First-principles data

compound & space group & case & functional & remark & result & experiment \\
\hline
trigonal AGSe & P3m1 & - & hybrid DFT (HSE06) & - & mean atomic volume 22.0 Å3/atom & AgGaSe2 (I-42d): volume 24.26 Å³/atom (diffraction) \\
ScCu2Al3 & P6/mmm & - & DFT-PBEsol & without LO-TO splitting & highest Γ-point phonon frequency 518 cm-1 & - \\
trigonal SrSiNbVO8 & P3 & - & DFT-PBEsol & - & mean atomic volume 13.8 Å3/atom & - \\
tetragonal MgPt4PdSb & P4/mmm & (001) plane strained biaxially by -0.75% & DFT (r2SCAN) & - & out-of-plane strain ε⊥ for the (001) orientation 0.956 % & - \\
orthorhombic Re5Ga & Cmmm & - & DFT (r2SCAN) & - & density of states within about 0.2 eV of the Fermi energy 0.886 states/eV per atom & - \\
rocksalt yttrium monoselenide & - & - & M06-SX & - & computed E_gap 0.00 eV & band gap 0 eV (a metal, no gap) \\
monoclinic HgMnH6 & C2/m & - & rev-vdW-DF2 & - & formation energy 0.47 eV atom⁻¹ & - \\
MnAs2O6 & P-31m & spins up-up-down & AM05+U & - & largest local magnetic moment (spin contribution) 4.667 μ_B; relative total energy (ferromagnetic start = 0) -2.590 meV per Mn atom & - \\
hexagonal YCu3B2 & P6/mmm & - & SevenNet-0 (machine-learned potential) & - & Hill-averaged shear modulus GH 69.33 GPa; E_VRH 185.3 GPa; single-crystal elastic constant C11 242.7 GPa; single-crystal elastic constant C12 113.5 GPa; single-crystal elastic constant C13 175.8 GPa; single-crystal elastic constant C33 373.6 GPa & - \\
rhombohedral In7P4As3 & R3m & ordered R3m structure with 14% unlike-atom pairs & GW (G0W0 from r²SCAN) & - & computed minimum direct band gap 0.716 eV & - \\
monoclinic MgZnGeO4 & Cm & in the unit cell of MgZnHfO4 & hybrid DFT (HSE06) & doubtful: a control may not isolate what it is meant to, or may not be quite as described & computed E_gap 2.90 eV & - \\
cubic Ca2WInO6 & Fm-3m & at a pressure of 2 GPa & DFT-PBEsol & doubtful: the average over energy may be far from the value at the Fermi level itself, and can even change the other way & density of states within about 0.2 eV of the Fermi energy 0.700 states/eV per atom & - \\
potarite (PdHg) & P4/mmm & - & DFT-PBEsol & - & lowest q = 0 optical phonon frequency ν_opt (minus sign if imaginary) 125.7 cm-1 & - \\
rock-salt HgO & Fm-3m & started as rocksalt & hybrid DFT (HSE06) & doubtful: it includes the strain energy of another functional's geometry & formation energy -0.08 eV atom⁻¹ & HgO (red, Pnma): formation enthalpy -90.8 kJ/mol, or -0.471 eV/atom (298.15 K) \\
cubic Mn3Ge & Pm-3m & uniaxial [001] strain of -3% & PBEsol+SOC & - & net spin moment 1.25 μ_B/atom & unstrained Mn3Ge (D0_22, I4/mmm): saturation moment per atom 0.23 μB (298 K, composition Mn3.4Ge) \\
rhombohedral NiNbO3 & R-3c & - & SCAN & - & density of states within about 0.2 eV of the Fermi energy 0.485 states/eV per atom; electron spin polarization in an energy window around EF -99.64 %; largest local magnetic moment (spin contribution) 1.352 μ_B & - \\